{"formula": "Co47Ga16Bi", "sg": "Fmm2", "xc": "DFT (r2SCAN)", "formation energy per atom [eV per atom]": -0.04}
{"formula": "tetragonal V2Ba3O7", "sg": "I4/mmm", "xc": "DFT (r2SCAN)", "bulk modulus K [GPa]": 127}
{"formula": "orthorhombic V5SiC2", "sg": "Cmcm", "case": "(150) surface plane", "xc": "DFT (r2SCAN)", "γ_surf [J/m^2]": 2.54}
{"formula": "tetragonal Al2Zn5S8", "sg": "I-4m2", "case": "Cu in an interstitial position", "xc": "the study of a defect in DD-RSH-CAM (with r2SCAN's lattice and size correction)", "deepest defect level from the nearest band edge (DD-RSH-CAM) [eV]": 0.94}
{"formula": "triclinic Ga4Cu3AgSe8", "sg": "P1", "xc": "r2SCAN+rVV10", "bulk modulus K [GPa]": 70}
{"formula": "orthorhombic BiNi2Y2", "sg": "Cmmm", "xc": "DFT (r2SCAN)", "crystallographic density Dx [g/cm^3]": 7.94, "ΔE vs. competing phases [meV/atom]": 91, "cohesive energy [eV per atom]": 4.54, "DOS(EF) [per eV per atom]": 0.54}
{"formula": "Sr3Ge2O7", "sg": "P21/c", "xc": "r2SCAN+rVV10", "shear modulus [GPa]": 36, "Young's modulus of elasticity [GPa]": 94}
{"formula": "Sc2(CN2)3", "sg": "R-3c", "xc": "hybrid DFT (HSE06)", "theoretical band-gap energy [eV]": 4.71}
{"formula": "tetragonal Hf2Ge", "sg": "I4/mcm", "case": "(001) surface plane", "xc": "DFT (r2SCAN)", "γ_surf [J/m^2]": 2.20}
{"formula": "hexagonal Ru3Hf3GeAs2", "sg": "P-62m", "case": "(21-31) surface plane", "xc": "DFT (r2SCAN)", "γ_surf [J/m^2]": 1.80}
{"formula": "La2InN", "sg": "Cmcm", "xc": "DFT (r2SCAN)", "total magnetic moment per atom [Bohr magnetons per atom]": 0.00}
{"formula": "rhombohedral CaMnC2O6", "sg": "R-3", "xc": "r2SCAN+rVV10", "volume [Å³/atom]": 11.0}
{"formula": "orthorhombic SnBaNa", "sg": "Imm2", "case": "Co in an interstitial position", "xc": "the study of a defect (r2SCAN, against HSE06's band edges)", "formation energy of the defect with the Fermi level at mid-gap, under growth conditions that favour it [eV]": 1.45, "energy to form the interstitial from its elemental reservoir at a mid-gap Fermi level [eV]": 1.45}
{"formula": "CsSmW2O8", "sg": "C2/c", "xc": "DFT (r2SCAN)", "shear modulus [GPa]": 47, "Young's modulus of elasticity [GPa]": 121}
{"formula": "triclinic InZn3AgS5", "sg": "P1", "xc": "r2SCAN+rVV10", "crystallographic density Dx [g/cm^3]": 4.54, "ΔE vs. competing phases [meV/atom]": 13, "cohesive energy [eV per atom]": 3.42}
{"formula": "orthorhombic PdTbAs", "sg": "Pnma", "xc": "DFT (r2SCAN)", "crystallographic density Dx [g/cm^3]": 9.76, "ΔE vs. competing phases [meV/atom]": -5, "DOS(EF) [per eV per atom]": 0.02}
{"formula": "tetragonal Hf2Sb3Te", "sg": "P4mm", "xc": "r2SCAN+rVV10", "total magnetic moment per atom [Bohr magnetons per atom]": 0.00}
{"formula": "orthorhombic Mo3Lu2O12", "xc": "DFT (r2SCAN)", "volume [Å³/atom]": 19.9}
{"formula": "triclinic Li3Mn2P4O14", "sg": "P1", "xc": "r2SCAN+U", "volume [Å³/atom]": 11.7}
{"formula": "Ta4MoC4", "sg": "I4/m", "xc": "DFT (PBEsol)", "shear modulus [GPa]": 199, "Young's modulus of elasticity [GPa]": 490}
{"formula": "hexagonal antiperovskite Ba3SbN", "xc": "DFT (r2SCAN)", "theoretical band-gap energy [eV]": 1.12}
{"formula": "tetragonal SnBeCu2Se4", "sg": "I-4", "xc": "hybrid DFT (HSE06)", "theoretical direct gap Eg^dir [eV]": 1.20, "theoretical band gap in the presence of spin-orbit coupling [eV]": 1.11}
{"formula": "LaAl3Ge3", "sg": "P63/mmc", "xc": "DFT (r2SCAN)", "formation energy per atom [eV per atom]": -0.35}
{"formula": "Y5Pd2Te2", "sg": "Cmce", "xc": "r2SCAN+rVV10", "crystallographic density Dx [g/cm^3]": 6.44, "ΔE vs. competing phases [meV/atom]": 21, "cohesive energy [eV per atom]": 5.06, "DOS(EF) [per eV per atom]": 0.84}
{"formula": "orthorhombic Pt3Ni7", "sg": "Pmm2", "xc": "DFT (r2SCAN)", "volume [Å³/atom]": 12.2}
{"formula": "orthorhombic Hf2CdN3", "sg": "Pnma", "xc": "DFT (r2SCAN)", "formation energy per atom [eV per atom]": -1.18}
{"formula": "monoclinic W2Ba2N5", "sg": "C2/m", "case": "neutral N-site vacancy", "xc": "DFT (r2SCAN)", "vacancy-induced change in total magnetic moment [Bohr magnetons]": 0.00}
{"formula": "YAl2Ge2", "sg": "P-3m1", "case": "(10-12) surface", "xc": "DFT (r2SCAN)", "remark": "on (10−12), C next to Y, H to Ge", "r2SCAN energy of CH4 fragments coadsorbed on neighboring sites [eV]": 0.91}
{"formula": "Ti4Al2CN", "sg": "P-3m1", "xc": "DFT (r2SCAN)", "shear modulus [GPa]": 123, "Young's modulus of elasticity [GPa]": 291, "observed": "Ti2AlC0.5N0.5 (alloy, P63/mmc): shear modulus = 124 GPa (polycrystal, ultrasound), Young's modulus = 290 GPa (300 K, resonant ultrasound spectroscopy)"}
{"formula": "monoclinic MoLuO4", "sg": "C2/c", "xc": "r2SCAN+U", "total magnetic moment per atom [Bohr magnetons per atom]": 0.00}
{"formula": "trigonal InGe2SbTe5", "sg": "P3m1", "xc": "r2SCAN+rVV10", "crystallographic density Dx [g/cm^3]": 6.33, "ΔE vs. competing phases [meV/atom]": 48, "cohesive energy [eV per atom]": 3.04, "DOS(EF) [per eV per atom]": 0.33, "observed": "InGe2SbTe5 (trigonal, P-3m1): density = 6.4356 g/cm³ (X-ray density from lattice parameters)"}
{"formula": "monoclinic GaCsS3", "sg": "P21/c", "case": "gap: HSE06", "xc": "the Bethe-Salpeter equation (on r2SCAN's bands, from HSE06's gap)", "first bright exciton energy (based on the HSE06 gap) [eV]": 2.86}